Computed values

With HSE, we obtain for L12 TiAl3 (uniaxially strained by -0.5% along [110]) (remark: without LO-TO splitting) a highest zone-center phonon frequency of 357 cm-1.

With B3LYP, we obtain for tungsten oxide (WO3) (P-421m) (ε_biax = +0.75% in the (001) plane) (remark: without LO-TO splitting) a highest zone-center phonon frequency of 1047 cm-1.

Calculations on Mg2SSe (P-4m2) (ε_biax = +1% in the (100) plane) with GGA-PBEsol (remark: without LO-TO splitting) yield a highest zone-center phonon frequency of 324 cm-1.

With r²SCAN, we obtain for Ba2BiSbO6 (R-3) (ε_biax = -1% in the (0001) plane) (remark: without LO-TO splitting) a highest zone-center phonon frequency of 698 cm-1.

With HSE, we obtain for Ba3CoN2O (P4/mmm) (remark: without LO-TO splitting) a highest zone-center phonon frequency of 733 cm-1.

Calculations on zinc-blende ZnSe (F-43m) with r2SCAN+D3(BJ) (remark: without LO-TO splitting) yield a highest zone-center phonon frequency of 210 cm-1. Experiment gives it a highest zone-centre phonon of 207 cm⁻¹ (zincblende, Raman scattering).

With GGA-PBEsol, we obtain for potassium lead hafnium telluride (K2PbHfTe4) (P2/m) (remark: without LO-TO splitting) a highest zone-center phonon frequency of 147 cm-1.

With PET-MAD-S 1.6 (machine-learned potential), we obtain for InScAl3N5 (R3m) (remark: without LO-TO splitting) a highest zone-center phonon frequency of 817 cm-1.